DFT results

[DD-r2SCANH with spin-orbit coupling] Cs3Bi2Br9 (space group P-3m1), on the r2SCAN+rVV10 structure: computed bandgap = 3.07 eV [expt.: band gap = 2.5 eV]
[r2SCAN meta-GGA] macedonite (lead(II) titanate): computed bandgap = 2.18 eV
[SCAN] iridium disulphide (IrS2) (space group Pnma): computed bandgap = 0.62 eV [expt.: optical gap = 0.9 eV (300 K, direct)]
[DD-r2SCANH with spin-orbit coupling] wurtzite cadmium(II) selenide (space group P63mc), structure from r2SCAN with the rVV10 vdW correction: computed bandgap = 1.84 eV [expt.: band gap = 1.7 eV (hexagonal)]
[r2SCAN+D4] InSb2S4Cl (space group C2/m): computed bandgap = 1.80 eV [expt.: band gap = 1.8 eV (UV-vis diffuse reflectance)]
[B3LYP] orthorhombic perovskite samarium scandium oxide (remark: 4f levels left out): computed bandgap = 6.45 eV [expt.: SmScO3 (Pnma): band gap = 5.55 eV (film, ellipsometry)]
[G0W0 from r2SCAN] Ga4GePb4S12 (space group P-421c), structure relaxed at the r²SCAN level: computed bandgap = 3.46 eV [expt.: band gap = 2.35 eV (optical spectrum)]
[DFT-LDA] PbFCl-type strontium chloride fluoride: computed bandgap = 5.54 eV